How well do first-principles methods describe Na3SbS3 (P213)?

### Highest zone-center phonon (calculated without LO-TO splitting)
| source | value | notes |
|---|---|---|
| r²SCAN+rVV10 | 350 cm⁻¹ | calculated |
| DFT (r2SCAN) | 349 cm⁻¹ | calculated |
| expt. | 334 cm⁻¹ | powder, FT-Raman |